crystal; symmetry; functional; result; measured
PtAlSi(111) surface; F-43m; r²SCAN; γ_surf 1.3 J/m2; -
TiGeO2; Pmma; r2SCAN+U; atomic volume 14 Å^3/atom; -
Li2Y2Ge2Mo9O24; R3m; HSE06; theoretical smallest direct gap 1.81 eV; -
LaFe4Sb12; Im-3; r²SCAN; B0 73 GPa; bulk modulus = 88.9 GPa (polycrystal, experimental value quoted from Recknagel et al.)